{"formula": "monoclinic bismuth(III) telluride", "sg": "C2/m", "xc": "r2SCAN+rVV10", "net moment [μB per atom]": 0.00}
{"formula": "hexagonal RbBaTl4", "sg": "P6/mmm", "xc": "r2SCAN meta-GGA", "net moment [μB per atom]": 0.00}
{"formula": "Mn3ZnN", "sg": "Pm-3m", "xc": "DFT (PBE)", "net moment [μB per atom]": 0.00}
{"formula": "tetragonal KLaSe4", "sg": "P4/nbm", "xc": "DFT (PBE)", "net moment [μB per atom]": 0.00}
{"formula": "cubic TiCuBe12", "sg": "Fm-3c", "xc": "r2SCAN+rVV10", "net moment [μB per atom]": 0.00}
{"formula": "tetragonal Tm5CuTl2", "sg": "I4/mcm", "xc": "r2SCAN meta-GGA", "remark": "4f moments left out; the magnetic order is undecided", "net moment [μB per atom]": 0.13}
{"formula": "orthorhombic La4C2I5", "sg": "Immm", "xc": "r2SCAN+rVV10", "net moment [μB per atom]": 0.00}
{"formula": "orthorhombic TaCrSi", "sg": "Pnma", "xc": "r2SCAN meta-GGA", "net moment [μB per atom]": 0.00}
{"formula": "triclinic RbNiF4", "sg": "P-1", "xc": "DFT (PBE)", "net moment [μB per atom]": 0.04}
{"formula": "Ba2CuPdO4", "sg": "Imma", "xc": "r2SCAN meta-GGA", "net moment [μB per atom]": 0.00}
{"formula": "trigonal strontium chromite", "sg": "P3121", "xc": "r2SCAN+U", "net moment [μB per atom]": 0.00}
{"formula": "rhombohedral Pr2NiCoO6", "sg": "R-3", "xc": "r2SCAN meta-GGA", "remark": "4f moments left out", "net moment [μB per atom]": 0.30}
{"formula": "cubic CaCr3O4", "sg": "Pm-3n", "xc": "r2SCAN+U", "net moment [μB per atom]": 0.00}
{"formula": "tetragonal LiSc4Mg5", "sg": "P4/mmm", "xc": "DFT (PBE)", "net moment [μB per atom]": 0.00}
{"formula": "tetragonal PrBiTe", "sg": "P4/nmm", "xc": "r2SCAN meta-GGA", "remark": "4f moments left out", "net moment [μB per atom]": 0.00}
{"formula": "orthorhombic Ba2InHO3", "sg": "Immm", "xc": "r2SCAN meta-GGA", "net moment [μB per atom]": 0.00}
{"formula": "tetragonal ordered Cd0.5Zn0.5S", "sg": "I-42d", "xc": "HSEsol", "net moment [μB per atom]": 0.00}
{"formula": "cubic CsLiCoF4", "sg": "F-43m", "xc": "r2SCAN meta-GGA", "net moment [μB per atom]": 0.43}
{"formula": "manganese metasilicate clinopyroxene", "xc": "r2SCAN+U+rVV10", "net moment [μB per atom]": 0.00}
{"formula": "Heusler Co2MnGa", "sg": "Fm-3m", "xc": "DFT (PBE)", "net moment [μB per atom]": 1.03, "lab value": "saturation moment per atom 1.012 μB (L21 full Heusler (Cu2MnAl type), magnetometry)"}
{"formula": "BaAgSeF", "sg": "P4/nmm", "xc": "r2SCAN+rVV10", "net moment [μB per atom]": 0.00}
{"formula": "monoclinic Ba2Hg2O3I2", "sg": "C2/m", "xc": "DFT-LDA", "net moment [μB per atom]": 0.00}
{"formula": "KSrMo8O12", "sg": "P4/m", "xc": "r2SCAN meta-GGA", "remark": "the magnetic order is undecided", "net moment [μB per atom]": 0.00}
{"formula": "trigonal RhSCl", "sg": "P3m1", "xc": "r2SCAN+rVV10", "net moment [μB per atom]": 0.00}
{"formula": "AgNiAsO4", "sg": "R-3", "xc": "r2SCAN+U", "net moment [μB per atom]": 0.00}
{"formula": "KCu2F6", "sg": "I41md", "xc": "r2SCAN meta-GGA", "net moment [μB per atom]": 0.00}
{"formula": "tetragonal Li5Fe4As4", "sg": "P4mm", "xc": "r2SCAN meta-GGA", "net moment [μB per atom]": 0.00}
{"formula": "Rb2CuInCl6", "sg": "R3", "xc": "r2SCAN+rVV10", "net moment [μB per atom]": 0.00}
{"formula": "rhombohedral Li9Cr2N7", "sg": "R3", "xc": "r2SCAN meta-GGA", "net moment [μB per atom]": 0.00}
{"formula": "orthorhombic ErCoSn", "sg": "Pnma", "xc": "DFT (PBE)", "remark": "4f moments left out", "net moment [μB per atom]": 0.00}
{"formula": "orthorhombic CsPbPS4", "sg": "Pnma", "xc": "r2SCAN meta-GGA", "net moment [μB per atom]": 0.00}
{"formula": "CrTcCl6", "sg": "R-3", "xc": "r2SCAN+rVV10", "net moment [μB per atom]": 0.12}